Calculated properties

HSE06 hybrid DFT run on LiAgSb₂Se₄ (No. 10) finished: computed minimum direct band gap = 0.99 eV, computed band gap with SOC = 0.31 eV, computed minimum direct band gap with spin-orbit coupling = 0.92 eV
r2SCAN+U run on FeGeSbO6 (P-31c) finished: computed minimum direct band gap = 2.43 eV, computed band gap with SOC = 2.42 eV
HSE06 hybrid DFT run on AgZnRuF₆ (No. 163) finished: computed minimum direct band gap = 2.67 eV
HSE06 hybrid DFT run on NaMgFeF₆ (No. 150) finished: computed minimum direct band gap = 6.20 eV
HSE06 hybrid DFT run on GeS₂ (No. 137) finished: computed minimum direct band gap = 2.45 eV, computed band gap with SOC = 2.27 eV [measured: GeS2 (amorphous): optical gap 3.15 eV]
HSE06 hybrid DFT run on RbBaVS4 (P21/m) finished: computed minimum direct band gap = 2.58 eV, computed band gap with SOC = 2.50 eV
HSE06 hybrid DFT run on La₃NbO₄Se₂F₂ (No. 62) finished: computed minimum direct band gap = 2.66 eV, computed band gap with SOC = 2.60 eV
r2SCAN+rVV10 run on CsNa₂BSe₃ (No. 59) finished: computed minimum direct band gap = 2.40 eV
HSE06 hybrid DFT run on FeMoCl₆ (No. 163) finished: computed minimum direct band gap = 1.88 eV
HSE06 hybrid DFT run on CaMo(PO4)2 (C2/m) finished: computed minimum direct band gap = 2.00 eV
HSE06 hybrid DFT run on 4H-BaMnO₃ finished: computed minimum direct band gap = 3.38 eV
HSE06 hybrid DFT run on Cu₂Mg₃Cl₈ (No. 12) finished: computed minimum direct band gap = 4.68 eV, computed band gap with SOC = 4.62 eV
HSE06 hybrid DFT run on herzenbergite (SnS) finished: computed minimum direct band gap = 1.38 eV, computed band gap with SOC = 0.66 eV, computed minimum direct band gap with spin-orbit coupling = 1.33 eV [measured: smallest direct gap 1.3 eV (alpha-SnS, orthorhombic Pnma, single crystal, 300 K, spectroscopic ellipsometry), band gap 1.1 eV (herzenbergite, indirect)]
HSE06 hybrid DFT run on K3Tl3MgBr8 (R-3m) finished: computed minimum direct band gap = 4.30 eV, computed band gap with SOC = 4.04 eV, computed minimum direct band gap with spin-orbit coupling = 4.04 eV
HSE06 hybrid DFT run on Li₂RuO₃ (No. 15) finished: computed minimum direct band gap = 1.77 eV [measured: Li2RuO3 (monoclinic dimerized honeycomb (valence bond crystal), P21/m): band gap 0.11 eV (single crystal, 300 K, infrared reflectance with Tauc-Lorentz fit)]
GW (G0W0@r2SCAN) run on La2Sn2O7 (Fd-3m) finished: computed minimum direct band gap = 4.91 eV, quasiparticle renormalization factor Z at the VBM = 0.77, quasiparticle renormalization factor Z at the CBM = 0.83, computed band gap with SOC = 4.90 eV, computed minimum direct band gap with spin-orbit coupling = 4.90 eV [measured: band gap 4.3 eV (pyrochlore), band gap 4.5 eV (pyrochlore)]
HSE06 hybrid DFT run on C₁₀H₁₅NO₂S (No. 4) finished: computed minimum direct band gap = 6.16 eV, computed band gap with SOC = 6.14 eV
r2SCAN+rVV10 run on Cs₃LaU₂Se₉ (No. 164) finished: computed minimum direct band gap = 0.40 eV, computed band gap with SOC = 0.09 eV
HSE06 hybrid DFT run on Cu2CdGeTe3S (Cm) finished: computed minimum direct band gap = 0.82 eV, computed band gap with SOC = 0.63 eV, computed minimum direct band gap with spin-orbit coupling = 0.71 eV
HSE06 hybrid DFT run on C₁₂H₁₄N₁₀O (No. 2) finished: computed minimum direct band gap = 4.17 eV, computed band gap with SOC = 4.15 eV
r2SCAN+rVV10 run on Ho₄Po₃S₄ (No. 12) (remark: 4f levels left out) finished: computed minimum direct band gap = 1.20 eV, computed band gap with SOC = 0.97 eV, computed minimum direct band gap with spin-orbit coupling = 0.97 eV
HSE06 hybrid DFT run on Li₃Cr₂(PO₄)₂F₂ (No. 2) finished: computed minimum direct band gap = 2.71 eV
HSE06 hybrid DFT run on AgAlSi3O8 (P-1) finished: computed minimum direct band gap = 4.98 eV, computed band gap with SOC = 4.80 eV
r2SCAN+rVV10 run on Zn2P2S6 (R-3) finished: computed minimum direct band gap = 2.89 eV